Computed values

r2SCAN run on barium metal-I finished: cell volume per atom = 65.0 Å^3/atom [experiment: volume = 63.44 Å³/atom (300 K, diffraction)]
G0W0 from HSE06 run on orthorhombic K4Nb2S11 (#29), based on the r²SCAN-rVV10 crystal structure finished: calculated minimum direct band gap = 3.09 eV
PBE0 run on tetragonal InPS4 (#82) finished: calculated minimum direct band gap = 4.40 eV [experiment: band gap = 3.44 eV]
BLYP run on phenakite (beryllium silicate) finished: cell volume per atom = 9.2 Å^3/atom [experiment: volume = 8.82 Å³/atom (diffraction)]